Calculated properties

Task: estimate the vdW-DF-cx result for Ge5Si3 (No. 25) (uniaxial [100] strain of +1.5%).
Answer: calculated smallest direct gap 0.422 eV

Task: estimate the PBEsol result for Mg2Cd2CaZnS6 (No. 8) (remark: doubtful).
Answer: hole mass (harmonic mean over directions) 0.690 m_e

Task: estimate the LDA result for Sr2MnBiO6 (Fm-3m).
Answer: density of states within about 0.2 eV of the Fermi level 0.157 states/eV per atom, spin polarisation near the Fermi level 5.28 % and largest spin moment on one atom 2.715 μB

Task: estimate the PBE result for CoAgB2 (Amm2).
Answer: lattice constant a 3.000 Å, lattice constant b 3.107 Å, lattice constant c 8.865 Å, density 7.573 g/cm³ and mean distance to the nearest neighbour 1.921 Å

Q: What does PBEsol give for SnPbSeTe (No. 123) (uniaxial [001] strain of -1.5%)?
A: The mean transverse strain is 0.071 %.

As measured, unstrained SiO2 (hexagonal, P3121) has a band gap of 8.9 eV (direct).
Q: What does PBE give for alpha-quartz SiO2 (P3221) (+2.4% biaxial strain in the (0001) plane)?
A: The calculated band gap is 6.24 eV.

Task: estimate the SevenNet-l3i5 (machine-learned potential) result for GeSnN2 (R-3m).
Answer: lowest optical phonon at the zone centre (negative if imaginary) -107.9 cm⁻¹

Q: What does PBE give for HfTi2C3 (P-3m1)?
A: The formation energy is -0.89 eV/atom.

Q: What does r2SCAN give for W3MoSi8 (P2/m)?
A: The lattice constant a is 4.516 Å, the lattice constant b is 4.543 Å, the lattice constant c is 7.850 Å, the density is 8.993 g/cm³, the mean distance to the nearest neighbour is 2.587 Å and the β of the conventional cell is 90.37 °.

Task: estimate the PBEsol result for CdMn2ZnTe4 (No. 8) (+1% isotropic strain within the (001) plane).
Answer: net magnetic moment 1.25 μB/atom

In the lab, VP (P63/mmc) shows a volume of 13.62 Å³/atom (diffraction).
Q: What does PBE give for VP (No. 225) (remark: doubtful)?
A: The volume is 13.9 Å³/atom.

Task: estimate the MACE-MPA-0 (machine-learned potential) result for ScY2N3 (No. 164) (same cell size and shape as GdY2N3).
Answer: shear modulus (Hill average) 96.16 GPa, Young's modulus (Hill average) 222.7 GPa, elastic constant C11 248.1 GPa, elastic constant C12 48.59 GPa, elastic constant C13 26.40 GPa and elastic constant C33 277.4 GPa